* NaLaAg2Zn2 (space group Cm), -0.8% uniaxial strain along [010]: PET-MAD-S 1.6 (machine-learned potential) atomic volume 22 Å³ per atom
* tetragonal bismuth oxyiodide (space group P4/nmm): PBE+D3(BJ) atomic volume 24 Å³ per atom [measured: volume 24.34 Å³/atom (295 K, diffraction)]
* Ca2SiO4 (dicalcium silicate) (space group P21/c), -4.5% uniaxial strain along [100]: MACE-MPA-0+D3(BJ) (machine-learned potential) atomic volume 13 Å³ per atom [measured: unstrained Ca2SiO4 (P21/c): volume 12.24 Å³/atom (diffraction)]
* NiPd (space group R-3m): MEAM (force field) atomic volume 13 Å³ per atom
* WS2 (space group P63/mmc), +2.4% biaxial strain in the (0001) plane: GFN1-xTB (tight binding) atomic volume 18 Å³ per atom [measured: unstrained WS2 (P63/mmc): volume 17.68 Å³/atom (diffraction)]
* Ca2TlTaO6 (space group P4/mmm): SevenNet-0 (machine-learned potential) atomic volume 14 Å³ per atom
* VTaGe4 (space group Pmc21), +2% uniaxial strain along [001]: PBEsol atomic volume 16 Å³ per atom
* CdZnO2 (space group Pmc21), +1.5% uniaxial strain along [100]: PBE atomic volume 15 Å³ per atom
* GeTiO4 (space group P63mc): SevenNet-0 (machine-learned potential) atomic volume 23 Å³ per atom
* CaSnS2 (space group Cmmm): PBEsol atomic volume 23 Å³ per atom
* InGaS2 (space group R3m): r²SCAN+D3(BJ) atomic volume 24 Å³ per atom
* TlGaTe2 (thallium gallium telluride) (space group P4/mmm): MACE-MPA-0 (machine-learned potential) atomic volume 31 Å³ per atom [measured: TlGaTe2 (I4/mcm): volume 30.48 Å³/atom (diffraction)]
* HgZnSSe (space group R3m), +3% biaxial strain in the (0001) plane: PET-OMat-S (machine-learned potential) atomic volume 26 Å³ per atom
* MgSc2Si2 (space group P4mm): PBE atomic volume 26 Å³ per atom
* rock-salt ZrN (space group Fm-3m), +2.4% biaxial strain in the (001) plane: PET-OMAD-S (machine-learned potential) atomic volume 12 Å³ per atom [measured: unstrained ZrN (Fm-3m): volume 11.99 Å³/atom (diffraction)]
* MoCSi (space group I4mm), +1% biaxial strain in the (001) plane: r2SCAN atomic volume 13 Å³ per atom